First-principles data

Within PBE0, L21 Ni₂MnSn is found to have a ΔHf of -0.33 eV/atom. When it is measured, the formation enthalpy is -119 kJ/mol (give or take 0.03, by high-temperature direct reaction calorimetry).
Within revPBE+D3, perovskite holmium orthocobaltite is found to have a ΔHf of -2.30 eV/atom.